Simulation summary

Cu substituting for Ta in M-YTaO4 [C2/c] (12.5% Cu) was studied in PBEsol+DMFT, where its long-time d-shell moment in the paramagnet (maximum over sites) equals 0.000 μ_B and its maximum equal-time d-shell moment equals 0.865 μ_B.
YCuO3 [Pbcm] was studied in GW (G0W0@r2SCAN), where its calculated minimum vertical band gap equals 2.895 eV.
Within DFT-PBEsol, a (110)-oriented Cs₂Zn₂STe₂ surface [C2/m] (thickness t = 12.4 Å) is found to have a valence band maximum below the vacuum level of 3.81 eV.
Ta_Zr (next to 2 C and 4 N) in Hf₃Zr₃CN₃ [P1] (1 out of 9) was studied in DFT-PBEsol (remark: doubtful: the cells may differ in a second way, such as a distortion that only some of them made, so their differences needn't come from the stated change), where its density of states within about 0.4 eV of the Fermi energy equals 0.605 states/eV per atom.
Neutral v_Ga (next to 2 Fe and 9 Ga) in MnFeGa₁₂ [Amm2] (periodic cell with 28 atoms) was studied in OFR2, where its density of states within about 0.4 eV of the Fermi energy equals 0.372 states/eV per atom.
Within optB88-vdW, Mo_Nb (site 3 of 5) in Nb₁₄VSn [P4/mmm] (1 out of 28) is found to have a density of states within about 0.4 eV of the Fermi energy of 1.130 states/eV per atom.
Within DFT-r2SCAN, ordered SiSe₀.₅S₀.₅ [C2] (remark: doubtful: it includes the strain energy of another functional's geometry) is found to have a mixing energy relative to SiS and SiSe in the C2/m structure of 0.422 meV atom⁻¹.
a (101)-oriented VWSn surface [I4/mmm] (thickness t = 6.2 Å) was studied in r2SCAN+SOC, where its density of states within about 0.2 eV of the Fermi energy equals 0.822 states/eV per atom.
Within DFT-HSE06, a neutral Sr vacancy in Sr2NiH5 [I4mm] (32-atom cell, from the pure elements) (remark: doubtful: it includes the strain energy of another functional's geometry) is found to have a formation energy of 1.27 eV.
Within DFT-r2SCAN, FeSn₂ [Fmmm] is found to have a density of states within about 0.4 eV of the Fermi energy of 0.407 states/eV per atom and a maximum site-projected spin moment of 2.512 μ_B. As measured, FeSn2 (C16 (CuAl2 type), I4/mcm) has an ordered moment of 1.64 μB (for Fe, 5 K).
The (110) surface of Y5RuIr4 [P4/mmm] (7.2 Å film) was studied in DFT-PBEsol, where its surface energy per unit area equals 1.64 J/m2.
Within DFT-HSE06, a (001)-oriented face-centered cubic Pt surface (thickness t = 9.8 Å) is found to have a calculated energy band gap of 0.00 eV. Measurements on bulk Pt (Fm-3m) find a band gap of 0 eV (a metal, no gap).